Calculated properties

Q: What does PBE+D3(BJ) give for monoclinic tungsten vanadium sulfide WVS4 (C2/m)?
A: The ΔE_f is -0.97 eV atom⁻¹.

Q: What does GGA-PBEsol give for the (001) facet of orthorhombic ytterbium silicide YbSi (Cmcm) (film thickness 11.5 Å) (remark: 4f levels left out)?
A: The calculated energy gap is 0.00 eV.

Q: What does GGA-PBEsol give for the (100) facet of tetragonal YMnAl intermetallic (P4/nmm) (film thickness 6.3 Å)?
A: The electron work function is 3.54 eV.

Measurements on Ni3Fe (Pm-3m) find a saturation moment per atom of 1.183 μB (magnetic induction).
Task: estimate the LDA result for awaruite (Ni3Fe).
Answer: magnetic moment 1.20 Bohr magnetons per atom

Task: estimate the optB88-vdW result for Br at the Se position in hexagonal ordered GaSe0.5S0.5 (P-6m2) (1 of 8 replaced) (remark: doubtful: the moment doesn't fit the electron count, so bands are partly filled on this k-mesh).
Answer: calculated largest gap near E_F 0.766 eV and calculated energy separation between the highest filled and lowest empty states 0.000 eV

Task: estimate the PET-OMAD-S (machine-learned potential) result for ZrSnS2Se2 (P2/m) (remark: doubtful: it includes the strain energy of another functional's geometry).
Answer: ΔE_f -0.88 eV atom⁻¹

Task: estimate the HSE06@PBE result for a sheet of InS (P63/mmc) (1 layer).
Answer: VBM depth below vacuum 6.92 eV

Q: What does LDA give for the neutral Zr vacancy in hexagonal ordered Hf0.9Zr0.1 (P-6m2) (40-atom host supercell, Zr-rich regime) (remark: doubtful: it includes the strain energy of another functional's geometry)?
A: The formation energy E_f is 2.48 eV.

Q: What does optB88-vdW give for the (11-20) facet of rhombohedral BaHfSbBi (R3m) (film thickness 8.8 Å) (remark: doubtful: the gap is so narrow that the bands may be crossed or inverted)?
A: The calculated E_g (direct) is 0.090 eV.

Task: estimate the GGA-PBE result for the (11-20) facet of trigonal ordered Al0.5Ga0.5N (P3m1) (film thickness 6.3 Å).
Answer: calculated energy gap 2.16 eV

Q: What does GGA-PBE give for Li2TaNbO6 (R3)?
A: The Hill shear modulus is 32.73 GPa, the modulus of elasticity (Hill average) is 86.77 GPa and the LiNbO3–LiTaO3 mixing energy (R-3 endmembers as reference) is 1.096 meV/atom.

Task: estimate the r²SCAN+D3(BJ) result for orthorhombic ordered Sn0.75Ge0.25O2 (Immm).
Answer: calculated largest gap near E_F 1.857 eV and calculated energy separation between the highest filled and lowest empty states 1.857 eV

Task: estimate the GGA-PBE result for Ga substituting for Si in Hf2Zr2Si4Se3S (Cm) (1 in 16).
Answer: unit-cell parameter a 7.216 Å, unit-cell parameter b 7.222 Å, c lattice constant 9.108 Å, average bond length at the dopant site (8 nearest neighbors) 2.706 Å and volumetric strain based on volume per atom 0.305 %

Q: What does MACE-MPA-0 (machine-learned potential) give for the (010) facet of monoclinic Ti2N2O (Cc) (film thickness 10.3 Å)?
A: The surface formation energy is 1.30 J/m².

In the lab, Ir (Fm-3m) shows a vacancy formation energy of 1.97 eV.
Task: estimate the MEAM (force field) result for the neutral vacancy in hcp iridium (36-site supercell, all Δμ = 0 relative to the elemental phases).
Answer: formation energy E_f 3.42 eV

Q: What does LDA give for an atomically thin sheet of Sn3SSe5?
A: The calculated energy gap is 0.80 eV.